First-principles data

GGA-PBE gives the (010) face of Ni2GaAs (nickel gallium arsenide) (No. 26) (17.4 Å film) (remark: doubtful) a DOS near EF (about ±0.2 eV) of 0.402 states/eV per atom.

GGA-PBEsol predicts that the (11-20) surface of TiCrC2 (R-3m) (5.9 Å film) (remark: doubtful) has a surface energy per unit area of 3.11 J/m2.

optB88-vdW gives a (001)-cut slab of Fe-Co compound FeCo2 (about 8 Å thick ({0001} on the underlying hexagonal axes), with Ru for the outermost Fe) an E_vac − EF of 5.03 eV.

In experiments on ZnO (P63mc), the volume is 11.90 Å³/atom (298 K, diffraction). AM05 gives B3 zinc oxide a V/N of 11.8 A^3/atom.

GGA-PBE predicts that the (100) face of ZrTiO4 (zirconium titanate) (No. 31) (7.8 Å film) has a valence band maximum below the vacuum level of 7.46 eV.

GGA-PBEsol gives a nanosheet of WMoTe4 (tungsten molybdenum telluride) an a of 3.411 Å, a unit-cell parameter b of 6.258 Å, an average distance from each atom to its closest neighbor of 2.720 Å, a thickness d from the bottommost to the topmost atom of 4.133 Å and a mean nearest-neighbour (NN) distance of tellurium for a coordination number of 3 of 2.743 Å.

GGA-PBEsol gives the (11-20) face of Mo-Ru compound MoRu (No. 187) (5.5 Å film) an average distance from each atom to its closest neighbor of 2.566 Å, a film thickness measured between the outermost atomic centers of 3.765 Å and a shortest nearest-neighbor distance of 2.559 Å.

GGA-PBE gives the (110) surface of L10 CoPt (P4/mmm) (7.6 Å film) a DOS near EF (about ±0.2 eV) of 1.497 states/eV per atom, a spin polarization near the Fermi level of -65.83 % and a highest spin moment of any atom of 2.088 μB.

GGA-PBEsol predicts that Co4GeHfSi3Zr (No. 38) has a V/N of 13.4 A^3/atom.

HSE gives the (0001) face of AgCu3O2 (silver copper oxide) (No. 166) (6.1 Å film) a theoretical lowest direct bandgap of 2.268 eV.

DFT-LDA gives a (100)-cut slab of RuB2 (ruthenium diboride) (about 7 Å thick) an E_vac − EF of 5.22 eV.

GGA-PBEsol gives the Fe-Co-Pt-Ni compound Fe5Co2Pt2Ni (No. 10) (remark: doubtful) a ΔHf of -0.06 eV/atom.

GGA-PBEsol predicts that the (11-20) Cd2Pb3SeTe4 surface (No. 166) (4.4 Å film) has a valence band maximum below the vacuum level of 4.98 eV.

Experimentally, CaCd2P2 (P-3m1) has a = 4.277, c = 7.031 Å (CaAl2Si2 type, X-ray diffraction). GGA-PBEsol predicts that CaCd2P2 (P-3m1) has an a of 4.251 Å and a length of lattice vector c of 6.928 Å.

r²SCAN gives a nanosheet of Hf2ZrSe6 (hafnium zirconium selenide) a valence band maximum below the vacuum level of 5.79 eV.

MACE-MPA-0 (machine-learned potential) predicts that GaInP2 (gallium indium phosphide) (No. 6) has a ΔHf of -0.31 eV/atom.

GGA-PBEsol predicts that Te-site P (next to 3 Mg and 1 Zn) in MgZnTe2 (magnesium zinc telluride) (No. 156) (1 in 18) has an energy of substitution of 1.55 eV.

GGA-PBEsol gives the (10-10) face of Ni-Fe compound NiFe (No. 166) (3.6 Å film) a DOS near EF (about ±0.2 eV) of 1.176 states/eV per atom, a spin polarization near the Fermi level of -70.34 % and a highest spin moment of any atom of 2.849 μB.

DFT-LDA gives a nanosheet of Bi3SbTe6 (No. 8) (1 layer) a CBM depth below vacuum of 4.57 eV.

r²SCAN predicts that a neutral Ru vacancy (next to 3 Ir and 9 Ru) in Ru-Ir compound Ru5Ir (No. 155) (24-atom cell) has a DOS near EF (about ±0.4 eV) of 0.901 states/eV per atom.

PET-OMat-S (machine-learned potential) predicts that a neutral Hf vacancy in ZrHfN2 (zirconium hafnium nitride) (No. 123) (32-atom cell, from the pure elements) has a ΔEf of 2.39 eV.

SevenNet-0+D3(BJ) (machine-learned potential) gives ZrSnS4 (P2/m) a minimum optical phonon frequency ω_min at the Γ point (imaginary modes negative) of 68.74 1/cm.

Experimentally, CdTe (P63mc) has a band gap of 1.47 eV (film, UV-Vis absorption). GGA-PBE gives the (10-10) hexagonal cadmium telluride surface (15.9 Å film) a theoretical bandgap of 1.23 eV.

GGA-PBE predicts that O-site F (site 3 of 4) in LuO7ScSi2 (No. 5) (1 in 21) has an energy of substitution of 2.48 eV.

r2SCAN+rVV10 gives zinc-blende GeSi (remark: doubtful: it includes the strain energy of another functional's geometry) a ΔHf of 0.02 eV/atom.

GGA-PBE predicts that the (100) ε-tricopper antimonide surface (No. 59) (8.6 Å film) has an E_vac − EF of 4.33 eV.

GGA-PBEsol predicts that the (100) face of ZrSnTe (zirconium tin telluride) (No. 129) (4.1 Å film) has an E_vac − EF of 4.42 eV.

PBE+D3 gives Mg3S2Se2Zn (No. 123) a bulk modulus B of 73 GPa.

PET-MAD-S 1.6+D3(BJ) (machine-learned potential) gives As2BiSbSeTe5 (No. 8) a maximum zone-centre vibrational frequency of the computational cell of 197.0 1/cm and an energy of mixing ΔE_mix (reference states: BiSb3SeTe5 and BiAs3SeTe5, both in space group Cm) of 18.05 meV/atom.

rev-vdW-DF2 predicts that a nanosheet of Hf2SnS6 (hafnium tin sulfide) (No. 12) (2 layers) has a directionally averaged hole effective mass (harmonic mean) of 0.408 m0.

PET-OMat-S (machine-learned potential) predicts that the (010) face of Co-Pt-Ni compound CoPt2Ni2 (No. 44) (5.4 Å film) has a surface energy per unit area of 2.19 J/m2.

BLYP predicts that the (100) As2Ga5PSb2 surface (No. 44) (4.2 Å film) has a CBM depth below vacuum of 3.38 eV.